| Compound | Space group | System | Method | Remark | Result | observed |
|---|---|---|---|---|---|---|
| Ba2GeSe4 | Ama2 | -0.8% biaxial strain in the (001) plane | r2SCAN meta-GGA | - | energy relative to the unstrained cell 0.550 meV/atom; mean in-plane stress, positive in tension -0.338 GPa | - |
| monoclinic Cu2Al2SeS3 | C2, #5 | - | r2SCAN meta-GGA | - | formation energy -0.93 eV per atom | - |
| tetragonal WTiSi4 | P4/nmm, #129 | - | HSE06 hybrid DFT | - | density of states within about 0.4 eV of the Fermi level 0.272 states/eV per atom | - |
| cubic Cs2CoF6 | Fm-3m, #225 | - | PBEsol+SOC | - | magnetic moment 0.11 μB per atom | - |
| trigonal LaPtSbO6 | P312, #149 | biaxial ε∥ = -0.8%, (0001) plane | r2SCAN meta-GGA | - | static dielectric constant 13.1 | - |
| cubic ZrCu2Hg | Fm-3m, #225 | - | PBEsol+SOC | without LO-TO splitting | highest zone-center phonon 205 cm⁻¹ | - |
| rhombohedral CsRbSrSe2O8 | R3m, #160 | - | DFT-LDA | - | volume 15.9 Å³ per atom | - |
| 4H-SiC | - | - | GFN1-xTB (tight binding) | - | volume 11.3 Å³ per atom | SiC (R3m): volume = 10.33 Å³/atom (diffraction) |